Calculated properties

ZrTi2N3 (space group I4/mmm), -1% biaxial strain in the (001) plane / PET-MAD-S 1.6 (machine-learned potential) / average volume per atom: 10 Å³/atom
monoclinic NaP₂BiSe₆ (space group P2₁, no. 4), -1% biaxial strain parallel to (001) / MACE-MPA-0 (machine-learned potential) / average volume per atom: 27 Å³/atom
hexagonal V₃Ga₃N₈ (space group P6̄, no. 174), under uniaxial strain of +0.8% in the [112̄0] direction / MACE-MPA-0 (machine-learned potential) / average volume per atom: 13 Å³/atom
monoclinic Ge₈Se₇Te (space group C2/m, no. 12) / PET-OMAD-S (machine-learned potential) / average volume per atom: 22 Å³/atom
monoclinic Si₂TeO₃ (space group C2, no. 5) / DFT (PBE) / average volume per atom: 20 Å³/atom
Mo3ReS6Se2 (space group Cm) / rVV10 / average volume per atom: 19 Å³/atom
tetragonal La₂ZnO₄ (space group I4/mmm, no. 139) / DFT (PBEsol) / average volume per atom: 14 Å³/atom
cubic perovskite AgMgF3 (space group Pm-3m) / r2SCAN meta-GGA / average volume per atom: 12 Å³/atom
monoclinic NiCoFe₂ (space group P2/m, no. 10) / DFT (PBEsol) / average volume per atom: 11 Å³/atom
cubic HfSrO₃ / r2SCAN meta-GGA (remark: doubtful) / average volume per atom: 14 Å³/atom
cubic PdCs₂F₆ (space group Fm3̄m, no. 225) / r2SCAN meta-GGA / average volume per atom: 20 Å³/atom [experimental value: volume = 20.25 Å³/atom (diffraction)]
orthorhombic Sn₂CuPt (space group Pnnm, no. 58), -3% biaxial strain parallel to (001) / DFT (PBE) / average volume per atom: 19 Å³/atom
Rb2LiFeF6 (space group R-3m) / PBE+U / average volume per atom: 15 Å³/atom [experimental value: volume = 14.37 Å³/atom (diffraction)]
anti-NiAs-type NbN, +0.5% biaxial strain parallel to (0001) / DFT (PBEsol) / average volume per atom: 10 Å³/atom [experimental value: unstrained NbN (P63/mmc): volume = 10.55 Å³/atom (diffraction)]
cubic YP (space group Fm3̄m, no. 225) / r2SCAN meta-GGA / average volume per atom: 23 Å³/atom [experimental value: volume = 22.57 Å³/atom (diffraction)]
hexagonal CO₂ (space group P6₂22, no. 180) / PET-MAD-S 1.6 (machine-learned potential) / average volume per atom: 8 Å³/atom [experimental value: CO2 (Pa-3): volume = 14.82 Å³/atom (150 K, diffraction)]